compound	space group	system	method	remark	computed band gap [eV]	experiment
AgCuZnSnS4	I-4	-	DFT-HSE06	-	1.35	AgCuZnSnS4 (I-4): band gap = 1.57 eV (film, reflectance)
Ba2SiSe4	P21/m	start: r²SCAN	GW (G0W0 from r²SCAN)	-	3.98	-
WIn31Sn16S16	P2	-	r²SCAN+rVV10	-	0.00	-
Li2SiTe3	Cc	-	DFT-HSE06	-	2.31	-
Sr3Ga2P4	C2/c	-	DFT-HSE06	-	1.76	-
CsSnS3	P-1	-	DFT-HSE06	-	2.72	band gap = 2.44 eV (triclinic)
Y5Nb2O12	C2/m	-	DFT-HSE06	-	1.73	-
Ca2Mg(CO3)3	P31c	-	DFT-HSE06	-	6.69	-
Ge8Te7Se	R3m	-	DFT-HSE06	-	0.62	-
K4SeCl2	I41/amd	-	DD-r²SCANH with spin-orbit coupling	-	4.81	-
ordered Hg0.5Cd0.5Te0.5S0.5	Pmc21	-	DFT-HSE06	-	0.68	-
Cs3AgSe2	R-3c	-	DFT-HSE06	-	2.78	-
Bi4B6O15	C2/c	-	DFT-HSE06	-	4.62	-
pyrochlore Lu2V2O7	-	-	DFT-HSE06	-	2.09	-
AgCuCdSnSe4	I-4	-	HSE06+D3	-	0.78	-
RbRuS2	C2/c	-	DFT-HSE06	-	1.03	-
Cu2Al2TeSe3	C2	-	DFT-HSE06	-	2.12	-
Ba6NpO8	Fm-3m	-	DFT-HSE06	-	2.54	-
AgAlGeSe4	I-4	-	r²SCAN+rVV10	-	0.83	AgAlGeSe4 (phase not stated): band gap = 2.02 eV
wurtzite lithium chloride	-	-	r²SCAN+rVV10	-	6.62	LiCl (Fm-3m): band gap = 9.5 eV (approximate, exciton absorption not clearly separated, optical absorption)
DyBiTe3	R3m	-	DFT-HSE06	4f levels left out	1.43	-
chalcopyrite cadmium silicon phosphide	-	-	G0W0 with spin-orbit coupling	-	2.12	band gap = 2.2 eV (chalcopyrite, 298 K)
Li2SrSiTe4	I-42m	-	HSE06+D3	-	1.11	-
ZnBeSi2N4	Pc	-	DFT-HSE06	-	5.93	-